Simulation summary

According to PET-MAD-S 1.6 (machine-learned potential), MoNb2SiGe5 (C2) (remark: without LO-TO splitting) has a highest zone-center phonon frequency of 345 cm-1.

At the LDA level, Ni2NbSi (Fm-3m) (remark: without LO-TO splitting) shows a highest zone-center phonon frequency of 271 cm-1.

At the PET-OMAD-S (machine-learned potential) level, Zn3Au2Sc2 (C2/m) (remark: without LO-TO splitting) shows a highest zone-center phonon frequency of 224 cm-1.

According to MACE-MPA-0 (machine-learned potential), CuBiBaS3 (Cmcm) (remark: without LO-TO splitting) has a highest zone-center phonon frequency of 291 cm-1.

According to MACE-MPA-0 (machine-learned potential), Hg2Pb2SSe3 (R3m) (remark: without LO-TO splitting) has a highest zone-center phonon frequency of 182 cm-1.

At the HSE06+D3(BJ) level, C5H4N2O2 (P21/m) (remark: without LO-TO splitting) shows a highest zone-center phonon frequency of 3261 cm-1.

According to rVV10, Mg4S2I3Br (Cm) (remark: without LO-TO splitting) has a highest zone-center phonon frequency of 318 cm-1.

At the SevenNet-0 (machine-learned potential) level, CuSrBr4 (I4/mcm) (remark: without LO-TO splitting) shows a highest zone-center phonon frequency of 190 cm-1.

At the PET-OMat-S (machine-learned potential) level, Al3Ir4Ti (P4/mmm) (remark: without LO-TO splitting) shows a highest zone-center phonon frequency of 403 cm-1.

At the MACE-MPA-0 (machine-learned potential) level, InAg2NaCl6 (R3) (remark: without LO-TO splitting) shows a highest zone-center phonon frequency of 262 cm-1.

According to PET-OMAD-S (machine-learned potential), InZnY (C2/m) (remark: without LO-TO splitting) has a highest zone-center phonon frequency of 198 cm-1.

At the PBEsol level, MgGeTeO6 (P312) (remark: without LO-TO splitting) shows a highest zone-center phonon frequency of 689 cm-1.

At the PET-OMat-S (machine-learned potential) level, PbZnH6 (R-3m) (remark: without LO-TO splitting) shows a highest zone-center phonon frequency of 1280 cm-1.

According to rev-vdW-DF2, β-InSe (pressure: 1 GPa) (remark: without LO-TO splitting) has a highest zone-center phonon frequency of 224 cm-1. Measurements on InSe (P63/mmc) at ambient pressure find a highest zone-centre phonon of 226.7 cm⁻¹ (single crystal, Raman).

According to PBEsol, NiPd2Sb4 (R-3m) (remark: without LO-TO splitting) has a highest zone-center phonon frequency of 215 cm-1.

At the WC level, PtS (P42/mmc) (-0.75% biaxial strain in the (001) plane) (remark: without LO-TO splitting) shows a highest zone-center phonon frequency of 473 cm-1.

At the SevenNet-l3i5 (machine-learned potential) level, AlPtMo (Cmmm) (remark: doubtful: it relaxed to a cell whose proportions differ from the given one's by over 8%; without LO-TO splitting) shows a highest zone-center phonon frequency of 345 cm-1.

At the SevenNet-l3i5 (machine-learned potential) level, Hg2Cd2S3Te (Pmmm) (remark: without LO-TO splitting) shows a highest zone-center phonon frequency of 199 cm-1.

According to EAM (force field), Au5Ni (C2/m) (remark: doubtful: it relaxed to a cell whose proportions differ from the given one's by over 8%; without LO-TO splitting) has a highest zone-center phonon frequency of 168 cm-1.

At the SevenNet-l3i5 (machine-learned potential) level, Pb3HgS3Se (R3m) (remark: without LO-TO splitting) shows a highest zone-center phonon frequency of 224 cm-1.

According to EAM (force field), CoNi3Cu2 (P3m1) (remark: without LO-TO splitting) has a highest zone-center phonon frequency of 311 cm-1.

At the PET-OMat-S (machine-learned potential) level, IrPdCoFe3 (P3m1) (remark: without LO-TO splitting) shows a highest zone-center phonon frequency of 241 cm-1.

At the PET-OMat-S (machine-learned potential) level, Mo2Mn5 (I4/mmm) (remark: without LO-TO splitting) shows a highest zone-center phonon frequency of 243 cm-1.

At the MACE-MPA-0 (machine-learned potential) level, AgK4RbAs2 (R-3m) (remark: without LO-TO splitting) shows a highest zone-center phonon frequency of 191 cm-1.

According to PBEsol, W3OsS4 (P-1) (remark: without LO-TO splitting) has a highest zone-center phonon frequency of 485 cm-1.

At the EAM (force field) level, FeNi5Al2 (I4/mmm) (remark: without LO-TO splitting) shows a highest zone-center phonon frequency of 341 cm-1.

At the PET-OMat-S (machine-learned potential) level, MnNb2 (I4/mmm) (remark: without LO-TO splitting) shows a highest zone-center phonon frequency of 241 cm-1.

According to PET-MAD-S 1.6 (machine-learned potential), InScCS (P2/m) (remark: without LO-TO splitting) has a highest zone-center phonon frequency of 601 cm-1.

According to PET-OMat-S (machine-learned potential), Sc6AlN7 (I4/mmm) (remark: without LO-TO splitting) has a highest zone-center phonon frequency of 762 cm-1.

According to r2SCAN, PtNiCu3Al5 (P4mm) (remark: without LO-TO splitting) has a highest zone-center phonon frequency of 375 cm-1.

At the rVV10 level, C10H7Sb3 (P-1) (remark: without LO-TO splitting) shows a highest zone-center phonon frequency of 3089 cm-1.

At the PBEsol level, WRh4Al3 (I4/mmm) (remark: without LO-TO splitting) shows a highest zone-center phonon frequency of 358 cm-1.